Simulation summary

[r2SCAN+U] monoclinic MnOF (space group #14): largest local moment = 3.28 μ_B, saturation magnetisation μ_0M_s = 0.00 T, energy of the lowest non-ferromagnetic order relative to the ferromagnetic state = -20 meV per magnetic atom
[r2SCAN+U] tetragonal CaScMoO4 (space group #91): largest local moment = 1.77 μ_B, saturation magnetisation μ_0M_s = 0.00 T, energy of the lowest non-ferromagnetic order relative to the ferromagnetic state = -44 meV per magnetic atom
[spin-polarised G0W0 from HSE06] tetragonal K2NiFeO4 (space group #82), start: HSE06: separation between the conduction band edge and the lowest unoccupied d level in G₀W₀ starting from HSE06 = 0.00 eV
[HSE06, on r2SCAN's cells] trigonal CsAu3S2 (space group #164): dE_g/d(ln V) (HSE06) = 2.67 eV, pressure coefficient of the HSE06 band gap = -234.9 meV per GPa
[DFT (r2SCAN)] α-cobalt metavanadate (space group #12): largest local moment = 2.48 μ_B, saturation magnetisation μ_0M_s = 0.35 T, energy of the lowest non-ferromagnetic order relative to the ferromagnetic state = 1 meV per magnetic atom; vs measured: ordered moment 4.77 μB (for Co, 4 K, neutron powder diffraction), saturation moment per atom 0.5 μB (powder, in a saturating field, 2 K, SQUID-VSM)
[r2SCAN+U] trigonal BaNi3O6 (space group #162): mass density = 5.30 g/cm^3, energy above the convex hull of competing phases = 40 meV per atom
[r2SCAN+rVV10] rhombohedral PbBi2Te4 (space group #160): total magnetic moment per atom = 0.00 μB per atom
[r2SCAN+U] tetragonal ZnFeI2F2 (space group #98): maximum altermagnetic spin splitting = 0.57 eV, average altermagnetic spin splitting = 0.111 eV, stabilization energy of the best altermagnetic state over the best non-altermagnetic state = 4.0 meV per magnetic atom